When YOF [F-43m, #216] (cell parameters taken from LaOF) is calculated with MS2, the theoretical direct band gap is 5.178 eV. In experiments on unstrained YOF (R-3m), the band gap is 7.2 eV (powder).

When MgCa2S3 (magnesium calcium sulfide) [Immm, #71] is calculated with DFT-PBEsol, the theoretical direct band gap is 3.057 eV.

We ran r2SCAN+D3(BJ)-ATM on CsRb2VO4 (cesium rubidium vanadium oxide) [I-42m, #121] (P = 2.5 GPa) and found that its theoretical direct band gap is 4.411 eV.

We ran PBE0 on BaAgPO4 [I-4] and found that its theoretical direct band gap is 5.231 eV.

When ordered Mg0.5Zn0.5Se [P-4m2, #115] (+0.75% shear deformation between [100] and [001]) is calculated with AK13, the theoretical direct band gap is 3.443 eV.

We ran HLE17 on BSi2As [I-42d, #122] ((001) plane strained biaxially by +1.5%, remaining dimensions unchanged) and found that its theoretical direct band gap is 0.899 eV.

We ran OFR2 on Pb3Hg3SeTe5 [Pmm2, #25] and found that its theoretical direct band gap is 0.685 eV.

We ran DFT-HSE06 on ordered Ga0.5Al0.5Sb [R3m, #160] (+1.2% equibiaxial strain in (0001)) and found that its theoretical direct band gap is 0.698 eV.

We ran DFT-r2SCAN on Ba4S3O [C2/m, #12] (cell parameters taken from Ra4S3O) and found that its theoretical direct band gap is 2.547 eV.

We ran DFT-r2SCAN on BeZn3S3Se [R3m, #160] and found that its theoretical direct band gap is 2.430 eV.

We ran MGGAC on In3BP4 [Pmm2] and found that its theoretical direct band gap is 1.168 eV.

When InGa3P4 [R3m] (on the lattice of InGa3As4) is calculated with TASK, the theoretical direct band gap is 1.511 eV.

When SrMg2AsSb [P3m1, #156] (cell parameters taken from CaMg2AsSb) is calculated with r2SCANh, the theoretical direct band gap is 2.168 eV.

When In3Ga2Al2Sb7 (indium gallium aluminum antimonide) [I-4m2, #119] is calculated with DFT-HSE06, the theoretical direct band gap is 0.795 eV.

We ran optB86b-vdW on chalcopyrite BeSiN2 [I-42d, #122] and found that its theoretical direct band gap is 3.640 eV.

We ran DFT-HSE06 on SnGe2SiO8 [C2/m] and found that its theoretical direct band gap is 4.035 eV and its harmonic mean of the directional hole effective masses is 1.351 m_0.

We ran DD-RSH-CAM on PbBr2 (lead bromide) [P3m1, #156] and found that its theoretical direct band gap is 4.055 eV. As measured, PbBr2 (Pnma) has an optical gap of 3.93 eV (8 K, two-photon excitation spectroscopy).

We ran HSE06+D3(BJ) on HfTi2S6 [P-31m] (-0.5% biaxial strain in the (0001) plane) and found that its theoretical direct band gap is 1.470 eV, its elastic strain energy is 0.581 meV atom⁻¹ and its average in-plane stress (σxx + σyy)/2 (tensile > 0) is -1.002 GPa.

We ran DFT-HSE06 on Cu2MgO4 (copper magnesium oxide) [I41/amd, #141] and found that its theoretical direct band gap is 2.728 eV.

When NaLiSrBr4 (sodium lithium strontium bromide) [Cm, #8] (P = 3 GPa) is calculated with DFT-HSE06, the theoretical direct band gap is 5.721 eV.

When geikielite (MgTiO3) is calculated with r2SCAN+SOC, the theoretical direct band gap is 4.074 eV. Experiment gives MgTiO3 (R-3) a band gap of 3.7 eV (298 K).

We ran AM05 on La4Se3O4 [Amm2, #38] and found that its theoretical direct band gap is 1.250 eV. Experiment gives La4Se3O4 (Amm2) a band gap of 1.89 eV (diffuse reflectance).

When Zr3GeO8 [I-42m, #121] is calculated with DFT-HSE06, the theoretical direct band gap is 5.925 eV.

When beta-GaS [P63/mmc] (+1.12% shear strain between [1-100] and [11-20]) is calculated with rVV10, the theoretical direct band gap is 1.072 eV. In experiments on unstrained GaS (P63/mmc), the smallest direct gap is 3.05 eV.